DFT results

With r²SCAN, we obtain for tetragonal NdRuSi (space group P4/nmm) a modulus of elasticity in shear of 50 GPa and a Young's modulus of 125 GPa. Calculations on orthorhombic La4O4Se3 (space group Amm2) with r²SCAN yield a calculated energy gap of 1.82 eV. When it is measured, the band gap is 1.89 eV (diffuse reflectance). With r²SCAN+rVV10, we obtain for monoclinic IrVO4 (space group Cc) a density of 8.29 g/cm³, a decomposition energy (negative if stable) of 24 meV/atom and an atomisation energy per atom of 5.80 eV per atom. With r²SCAN+rVV10, we obtain for trigonal La2ThC2 (space group P-3m1) a formation enthalpy of -0.32 eV per atom.